Task: estimate the DFT-HSE06 result for Be2TeO5 (C2/c).
Answer: calculated smallest direct band-gap energy Eg,dir 4.65 eV and calculated band gap including spin-orbit coupling 4.55 eV

Q: What does DFT-r2SCAN give for tetragonal YAgPoO (P4/nmm)?
A: The calculated smallest direct band-gap energy Eg,dir is 0.92 eV.

Q: What does DFT-HSE06 give for monoclinic Zn9Se8Cl2 (Pm)?
A: The calculated smallest direct band-gap energy Eg,dir is 2.46 eV.

Task: estimate the DFT-HSE06 result for scheelite scandium orthovanadate.
Answer: calculated smallest direct band-gap energy Eg,dir 3.98 eV
In experiments on ScVO4 (I41/amd), the optical gap is 3.49 eV (77 K, lowest band of the luminescence excitation spectrum).